r2SCAN+rVV10 predicts that C₈H₇BF₄O₂Si (P1̄) has an atomic volume of 11 Å^3/atom. In the lab, it shows a volume of 11.61 Å³/atom (100 K, diffraction).
r2SCAN predicts that AcTi₄S₈ (R3̄m) has an atomic volume of 23 Å^3/atom.
r2SCAN predicts that TiNb2Bi (Cmcm) has an atomic volume of 20 Å^3/atom.
r2SCAN+rVV10 gives KTlPdBr₆ (C2) an atomic volume of 33 Å^3/atom.
r2SCAN gives Y3Fe7Cu2 (R-3m) an atomic volume of 16 Å^3/atom.
r2SCAN predicts that Pt₂PdGa (Fmmm) has an atomic volume of 15 Å^3/atom.
r2SCAN gives Y10OsAl3 (P63/mmc) an atomic volume of 28 Å^3/atom.
r2SCAN gives CaNiCu₄ (P6̄m2) an atomic volume of 14 Å^3/atom.
r2SCAN predicts that TiNb₆Ga (Amm2) has an atomic volume of 18 Å^3/atom.
r2SCAN predicts that La₆CuSn₂ (P6̄2m) has an atomic volume of 32 Å^3/atom.
r2SCAN+U predicts that TlCuFeF₆ (C2) has an atomic volume of 16 Å^3/atom.
r2SCAN gives Mg3InSn2 (C2/c) an atomic volume of 24 Å^3/atom.
r2SCAN gives UPb₃ (Pm3̄m) an atomic volume of 29 Å^3/atom. As measured, it has a volume of 27.49 Å³/atom (diffraction).
r2SCAN gives La2Pd4InSn3 (P-4m2) an atomic volume of 23 Å^3/atom.
r2SCAN gives BaAuZn₂ (R3m) an atomic volume of 25 Å^3/atom.
r2SCAN predicts that ZnBeS₂ (P4̄m2) has an atomic volume of 17 Å^3/atom.
r2SCAN predicts that HfVAl (Amm2) has an atomic volume of 17 Å^3/atom.
r2SCAN+rVV10 gives BaIn₂Se₄ (Cccm) an atomic volume of 31 Å^3/atom.
r2SCAN predicts that NiPt₂Zn (P4/mmm) has an atomic volume of 14 Å^3/atom.
r2SCAN+rVV10 gives Np₂O₅Cl₄ (P1̄) an atomic volume of 22 Å^3/atom.
r2SCAN predicts that Ti₅AuIn₄ (P4/mmm) has an atomic volume of 19 Å^3/atom.
r2SCAN+U+rVV10 gives V₃OF₁₁ (P1̄) an atomic volume of 12 Å^3/atom.
r2SCAN predicts that Y₅Al₂ (Ibam) has an atomic volume of 28 Å^3/atom.
r2SCAN predicts that RbH₅P₂O₈ (C2/c) has an atomic volume of 12 Å^3/atom.